HSEsol predicts that AgS (Cmce) has a calculated direct gap E$_g$^dir of 2.37 eV, a ρ$_{calc}$ of 5.55 g/cm^3 and a ΔE vs. competing phases of 52 meV/atom.
HSE06 predicts that tungsten thiotetrabromide (I4) has a calculated direct gap E$_g$^dir of 2.29 eV.
r2SCAN predicts that inverse spinel copper(II) gallate (Imma) has a calculated direct gap E$_g$^dir of 1.26 eV.
HSE06 gives ZrSr$_2$GeO$_6$ (Fm-3m) a calculated direct gap E$_g$^dir of 5.93 eV.
HSE06 predicts that NiRb$_2$P$_2$ (Pmma) has a calculated direct gap E$_g$^dir of 1.79 eV.
HSE06 gives Ga$_2$Ca$_3$N$_4$ (C2/c) a calculated direct gap E$_g$^dir of 3.18 eV, a ρ$_{calc}$ of 4.27 g/cm^3 and a ΔE vs. competing phases of -38 meV/atom. Experiment gives it a density of 4.211 g/cm³ (α, monoclinic, X-ray density).
r2SCAN gives SnBaLi$_2$S$_4$ (I-42m) a calculated direct gap E$_g$^dir of 2.93 eV. In experiments on SnBaLi2S4 (I-42m), the band gap is 3.07 eV (powder).
HSE06 gives silver tungstate (Cm) a calculated direct gap E$_g$^dir of 2.26 eV and a ρ$_{calc}$ of 7.59 g/cm^3. Measurements on Ag2WO4 (Fd-3m) find a band gap of 3.21 eV (powder, diffuse reflectance). Measurements on Ag2WO4 (high-temperature, Pnn2) find a density of 7.88 g/cm³.
r2SCAN gives CdLiP$_7$ (P321) a calculated direct gap E$_g$^dir of 2.15 eV.
HSEsol predicts that SnInCsCl$_6$ (P2$_1$2$_1$2$_1$) has a calculated direct gap E$_g$^dir of 4.51 eV, a calculated band gap with SOC of 4.48 eV, a ρ$_{calc}$ of 3.51 g/cm^3 and a ΔE vs. competing phases of 6 meV/atom.
HSE06 predicts that CsAlSeI2 (Immm) has a calculated direct gap E$_g$^dir of 3.91 eV.
HSE06 predicts that Sr3Ho4O9 (R3) (remark: 4f levels left out) has a calculated direct gap E$_g$^dir of 5.17 eV.
r2SCAN+U predicts that FeSiF6 (P-1) has a calculated direct gap E$_g$^dir of 3.54 eV.
HSE06 gives In$_2$BaSiS$_6$ (P1) a calculated direct gap E$_g$^dir of 3.43 eV.
HSE06 gives WKSbO$_6$ (P4/nmm) a calculated direct gap E$_g$^dir of 3.99 eV.
HSE06 gives NaLaO$_4$ (I-42d) a calculated direct gap E$_g$^dir of 5.42 eV.
HSE06 predicts that TiLu$_2$O$_5$ (C2/m) has a calculated direct gap E$_g$^dir of 4.57 eV.
HSE06 gives α-tin monosulfide (Pnma) a calculated direct gap E$_g$^dir of 1.48 eV. Measurements on it find a smallest direct gap of 1.28 eV (orthorhombic puckered-layer (Pmcn), 300 K, polarized reflection/transmission).
HSE06 gives NeTl$_2$Ca$_3$O$_4$ (P-3m1) a calculated direct gap E$_g$^dir of 2.69 eV.
HSE06 gives NbTiKO$_5$ (P2$_1$/m) a calculated direct gap E$_g$^dir of 4.64 eV. Measurements on NbTiKO5 (Pnma) find a band gap of 3.6 eV (powder).
HSE06 gives Sc2Zr2O7 (Cm) a calculated direct gap E$_g$^dir of 5.49 eV.
r2SCAN+U gives Co$_3$NiBeO$_8$ (R3m) a calculated direct gap E$_g$^dir of 1.07 eV.
HSE06 predicts that Pt$_2$K$_3$RbC$_4$ (P2$_1$/m) has a calculated direct gap E$_g$^dir of 1.69 eV.
r2SCANh gives Ag5Cu3S4 (P2/m) a calculated direct gap E$_g$^dir of 1.87 eV, a ρ$_{calc}$ of 5.98 g/cm^3 and a ΔE vs. competing phases of 10 meV/atom.